Calculated properties

## famatinite-type Cu3SbSe4
PET-OMAD-S (machine-learned potential) results
formation energy: -0.16 eV/atom
observed: formation enthalpy -178.6 kJ/mol (powder, 298 K, EMF)

## F2O6P2Zr in #164, +2% biaxial strain in the (0001) plane
r2SCAN+D3(BJ) results
remark: doubtful
lattice constant c: 5.551 Å
strain normal to the (0001) plane: -4.445 %

## Al2BaCu2Mg in #164
DFT (PBEsol) results
elastic constant C33: 95.56 GPa
elastic constant C44: 22.24 GPa
Poisson's ratio (Hill average): 0.266
longitudinal speed of sound in a polycrystal: 4.624 km/s
transverse speed of sound in a polycrystal: 2.610 km/s
elastic Debye temperature: 313.1 K

## AlLa3 in #221
DFT (r2SCAN) results
formation energy: -0.22 eV/atom

## Cl2Cs in #139
DFT (PBEsol) results
lowest optical phonon at the zone centre (negative if imaginary): 20.29 cm⁻¹
mean electronic relative permittivity: 3.216
long-wavelength refractive index (mean over directions): 1.793
birefringence (extraordinary less ordinary index): 0.680

## Co5IrNi3 in P31m
DFT (LDA) results
net magnetic moment: 1.03 μB/atom

## GeTiZn2 in #12
DFT (r2SCAN) results
lattice constant a: 5.402 Å
lattice constant b: 5.390 Å
lattice constant c: 4.037 Å
density: 7.098 g/cm³
mean distance to the nearest neighbour: 2.695 Å
mean distance from Ge to its 12 nearest neighbours: 2.751 Å

## NbW in #67
DFT (r2SCAN) results
volume: 16.8 Å³/atom

## BaSrZnSi in R3m
DFT (PBEsol) results
elastic constant C13: 6.98 GPa
elastic constant C33: 38.67 GPa
elastic constant C44: 5.50 GPa
Drude plasma energy (mean over directions): 1.559 eV
Drude plasma energy (in the basal plane): 1.480 eV
Drude plasma energy (along c): 1.707 eV

## Bi4KRb3Sr4 in #107, +1.2% biaxial strain in the (001) plane
MN15 results
calculated band gap: 1.82 eV

## V3W5 in #229, +1.5% biaxial strain in the (110) plane, other dimensions held
DFT (PBEsol) results
remark: without LO-TO splitting
highest zone-center phonon frequency: 290 cm-1

## Cd4HgSSe4 in #160, +0.8% biaxial strain in the (0001) plane
DFT (r2SCAN) results
volume: 28.5 Å³/atom

## As2B4InPSb2 in #1
DFT (PBEsol) results
mean electron effective mass: 0.37 m_e

## Al2Se5 in #87, +2% uniaxial strain along [100], other dimensions held
SOGGA11-X results
calculated smallest direct gap: 4.024 eV

## La2O6SrZr in #148
DFT (LDA) results
remark: doubtful: it includes the strain energy of another functional's geometry
formation energy: -3.65 eV/atom

## AlPt2Sc3 in #71, -3% biaxial strain in the (001) plane, other dimensions held
DFT (PBEsol) results
calculated band gap: 0.00 eV